Computed values

## cyanospinel potassium tetracyanomercurate
BLYP results
formation energy: -0.04 eV/atom
lab value: formation enthalpy -32.2 kJ/mol

## O'3-sodium nickel oxide (C2/m)
rVV10 results
elastic constant C33: 189 GPa
elastic constant C44: 64.5 GPa
elastic constant C66: 76.7 GPa

## Au₂Zr (I4/mmm)
BEEF-vdW results
magnetic moment: 0.07 μB/atom

## Ba₂ClCsS₄Sn (P2₁/c)
BLYP results
volume: 34.4 Å³/atom
lab value: volume 30.44 Å³/atom (153 K, diffraction)

## scheelite-type strontium molybdate
vdW-DF-cx results
volume: 14.5 Å³/atom
lab value: volume 14.64 Å³/atom (298 K, diffraction)

## zinc blende magnesium sulfide
SCAN results
lattice constant a: 5.643 Å
lab value: a = 5.62 Å (zincblende)

## Cu2ZnSiS4 (Pmn21)
r2SCANh results
volume: 18.0 Å³/atom
lab value: volume 18.26 Å³/atom (296 K, diffraction)

## A-type cerium(III) oxide
revTPSS results
lattice constant a: 3.834 Å
lattice constant c: 5.937 Å
lab value: a = 3.888, c = 6.069 Å (hexagonal La2O3 type)

## ZrW2O8 (P213)
BEEF-vdW results
volume: 18.3 Å³/atom
lab value: volume 17.44 Å³/atom (diffraction)

## chalcopyrite cadmium germanium arsenide
vdW-DF3-opt2 results
lattice constant a: 6.002 Å
lattice constant c: 11.370 Å
lab value: a = 5.943, c = 11.217 Å (tetragonal)

## rock salt strontium sulfide (Fm3̄m)
r²SCAN results
electronic permittivity: 4.27
lab value: electronic permittivity 4.36 (rock-salt)

## BaEr₂O₅Zn (Pnma)
RPBE results
static dielectric constant: 25.2
lab value: static permittivity 16.3 (ceramic, at 9.9 GHz)

## hexagonal phosphorus pentoxide
revPBE results
calculated band gap: 5.63 eV
lab value: P4O10 (amorphous): optical gap 8.6 eV (UV absorption edge)

## B2 MgY (Pm3̄m)
vdW-DF3-opt2 results
bulk modulus: 42 GPa
lab value: bulk modulus 42 GPa (Voigt average from measured stiffnesses)

## half-Heusler NiSbY
vdW-DF2 results
lattice constant a: 6.539 Å
lab value: a = 6.312 Å (diffraction)

## β-GaS (P63/mmc)
revTPSS results
remark: it relaxed far from the starting structure; from a calculation that gave no moduli
elastic constant C11: 89.1 GPa
elastic constant C12: 21.0 GPa
elastic constant C13: 0.4 GPa
elastic constant C33: 1.1 GPa
elastic constant C44: 0.2 GPa
elastic constant C66: 34.0 GPa
lab value: C11 155 GPa (β, neutron scattering), C12 35.7 GPa (single crystal), C13 14.3 GPa (single crystal), C33 36 GPa, C44 8.1 GPa (β, single crystal, Brillouin scattering), C66 44.3 GPa (Brillouin scattering by Polian et al.)

## cubic europium titanate
revPBE results
volume: 12.3 Å³/atom
lab value: volume 11.91 Å³/atom (diffraction)

## dicalcium cuprate (Ca₂CuO₃) (Immm)
MS2 results
remark: in its own antiferromagnetic order
magnetic moment: 0.00 μB/atom

## calcite-type manganese carbonate
MS2 results
remark: in its own antiferromagnetic order
magnetic moment: 0.00 μB/atom

## BaCuFSe (P4/nmm)
r2SCAN+D4 results
volume: 20.2 Å³/atom

## GaTi₂ (P6₃/mmc)
LDA results
lattice constant a: 4.430 Å
lattice constant c: 5.308 Å
lab value: a = 4.51, c = 5.5 Å (Ni2In type, approximate composition, X-ray diffraction)

## PbHfO3 (Pbam)
r²SCAN results
elastic constant C33: 269 GPa
elastic constant C44: 78.4 GPa
elastic constant C66: 89.1 GPa

## seligmannite (AsCuPbS₃)
LAK results
formation energy: -0.45 eV/atom

## In₂S₆Zn₃ (P3m1)
GGA-PBE results
lattice constant a: 3.912 Å
lattice constant c: 18.464 Å
lab value: a = 3.87, c = 18.9 Å (diffraction)